DFT results

In2GaAlAs2P2 in P1, Pb substituting for In (site 1 of 4), 1 in 8 by PBEsol → length of lattice vector a 4.095 Å, unit-cell edge length b 7.127 Å, unit-cell edge length c 14.15 Å, average distance from the dopant site to its 4 nearest neighbors 2.692 Å, ΔV/V (per-atom volumes) 1.440 %
PbF2 in Fm-3m, Si substituting for Pb, 1 in 8 by PBE → length of lattice vector a 6.114 Å, average distance from the dopant site to its 8 nearest neighbors 2.764 Å, ΔV/V (per-atom volumes) 6.152 %
WP in P-6m2, no. 187 by PBE → length of lattice vector a 3.244 Å, unit-cell edge length c 3.215 Å
VMnB8 in P2/m, no. 10 by PBE → length of lattice vector a 4.740 Å, unit-cell edge length b 2.877 Å, unit-cell edge length c 5.477 Å, mass per unit volume 4.277 g/cc, mean nearest-neighbour distance 1.805 Å, cell angle beta (conventional cell) 90.07 deg
LiF in I4/mmm, no. 139, under +0.5% of biaxial strain in the (001) plane by PBE → length of lattice vector a 2.885 Å, unit-cell edge length c 4.053 Å
SnPtS2Se2 in P3m1, no. 156, P incorporated on the S sublattice (PS) (next to 3 Pt), 1 in 8 by PBE+D3(BJ) → length of lattice vector a 3.735 Å, unit-cell edge length c 10.39 Å, average distance from the dopant site to its 3 nearest neighbors 2.393 Å, ΔV/V (per-atom volumes) -1.472 %
ordered Sn0.1Si0.4Ge0.5 in Cm, no. 8, C incorporated on the Ge sublattice (CGe) (site 5 of 5), 1 in 15 by PBEsol → length of lattice vector a 13.07 Å, unit-cell edge length b 3.937 Å, unit-cell edge length c 9.678 Å, average distance from the dopant site to its 4 nearest neighbors 2.055 Å, ΔV/V (per-atom volumes) -4.355 %
1T-PtSe2 in P-3m1 by PBE+D3(BJ) → length of lattice vector a 3.770 Å, unit-cell edge length c 4.829 Å [measured: a = 3.728, c = 5.081 Å (1T)]